Sr2Ni(PO4)2 (P21/c): calculated and measured properties

### Volume
| source | value | notes |
|---|---|---|
| r2SCAN+U | 13.39 Å³/atom | calculated |
| expt. | 13.19 Å³/atom | 298 K, diffraction |